Computed values

crystal; symmetry; case; experiment; theory; remark; result
RuPdGe; P4/nmm; -; -; r2SCAN; -; density of states N(E) averaged over approximately EF ± 0.2 eV 1.175 states/eV per atom
rhombohedral ordered CdS₀.₅Se₀.₅; R3̄m; -; -; PET-MAD-S 1.6 (machine-learned potential); -; V/N 21.5 Å³/atom
orthorhombic titanium vanadium silicide (Ti₃VSi₄); Pmmm; -; -; PBEsol; -; V/N 13.8 Å³/atom
Fe3CoPt2; P3m1; -; -; PET-OMat-S (machine-learned potential); -; lowest optical phonon frequency at Γ (imaginary shown as negative) -56.44 cm-1
spinel CdIn₂O₄; -; -0.75% (001) biaxial strain; unstrained CdIn2O4 (spinel, Fd-3m): density = 6.92 g/cm³ (powder); PBEsol; -; "volumetric mass density 7.008 g/cm^3; nearest-neighbor distance averaged over all atoms 2.177 Å; minimum first-shell distance around Cd 2.191 Å; maximum first-shell Cd–neighbour separation r_max 2.191 Å; strain component in the direction normal to (001) 1.034 %"
rhombohedral ordered SnS₀.₅Se₀.₅; R3̄m; at a pressure of 0.5 GPa; -; PBEsol; -; "lattice parameter a 4.121 Å; lattice constant c 20.14 Å; volumetric mass density 5.859 g/cm^3; nearest-neighbor distance averaged over all atoms 2.892 Å"
Fe2Ni3; R-3m; +0.75% biaxial strain in the (0001) plane; -; EAM (force field); -; "energy relative to the unstrained structure 1.234 meV/atom; average in-plane stress (tensile positive) 2.340 GPa"
indium gallium selenide (In₅GaSe₆); -; two-dimensional crystal, ε_biax = +2.4% in plane; -; rVV10; -; calculated direct band gap 1.064 eV
monoclinic Ag₅NiSn₂ intermetallic; Pm; biaxially strained by +3.6% in the (100) plane, cell otherwise fixed; -; PBE; -; density of states N(E) averaged over approximately EF ± 0.4 eV 0.419 states/eV per atom
tetragonal gallium aluminum nitride (GaAl₂N₃); I4̄m2; -; -; PET-MAD-S 1.6 (machine-learned potential); -; V/N 10.8 Å³/atom
Fe₂SbPSe₆; -; two-dimensional crystal; -; HSE06; -; largest on-site spin moment 1.427 μ_B
β-NiAl; -; at a pressure of 4 GPa; -; WC; -; "density of states N(E) averaged over approximately EF ± 0.2 eV 0.400 states/eV per atom; average Fermi velocity 7.529 10⁵ m/s"
cubic CsSnBr3; Pm-3m; -; -; PET-OMat-S (machine-learned potential); -; V/N 41.1 Å³/atom
TaVRu2; P4/mmm; -; -; PET-OMat-S (machine-learned potential); -; ΔEf -0.28 eV/atom
monoclinic Zn₂SO; Cm; under +3% shear between [001] and [100]; -; PBE; -; conduction-band effective mass 0.17 m₀
rock-salt CoO; Fm3̄m; at the lattice parameters of FeO; unstrained CoO (rock salt, Fm-3m): ordered moment = 3.8 μB (for Co); PBEsol; -; "density of states N(E) averaged over approximately EF ± 0.2 eV 1.916 states/eV per atom; average Fermi velocity 1.019 10⁵ m/s; spin polarisation near the Fermi level -87.11 %; largest on-site spin moment 2.601 μ_B"
4H-C; -; uniaxially strained by +1.6% along [0001]; unstrained C (Fd-3m): volume = 5.67 Å³/atom (313 K, diffraction); SCC-DFTB (tight binding); -; V/N 5.7 Å³/atom
CuPt-ordered GaP₀.₅As₀.₅; -; -; -; GFN1-xTB (tight binding); -; V/N 23.2 Å³/atom
trigonal ZnZrCSe; P3m1; -; -; HSE06@PBE; -; calculated direct band gap 1.272 eV
monoclinic ordered W₀.₇₅Mo₀.₂₅; P2/m; uniaxially strained by -1.5% along [100]; -; PBEsol; doubtful; energy relative to the unstrained structure 4.509 meV/atom
SnWS4; P-6m2; -; -; rev-vdW-DF2; -; V/N 20.2 Å³/atom
rhombohedral ordered Ga₀.₅In₀.₅N; R3̄m; -2.4% (0001) biaxial strain; -; PBEsol; -; "lattice parameter a 3.063 Å; lattice constant c 15.63 Å; volumetric mass density 8.340 g/cm^3; nearest-neighbor distance averaged over all atoms 2.160 Å; minimum first-shell distance around In 2.275 Å; maximum first-shell In–neighbour separation r_max 2.275 Å"
hexagonal K₆SbBi; P6̄m2; -; -; PET-MAD-S 1.6 (machine-learned potential); -; ΔEf -0.56 eV/atom
cubic magnesium telluride (MgTe); F4̄3m; -; MgTe (P63mc): volume = 32.42 Å³/atom (diffraction); BLYP; -; V/N 36.1 Å³/atom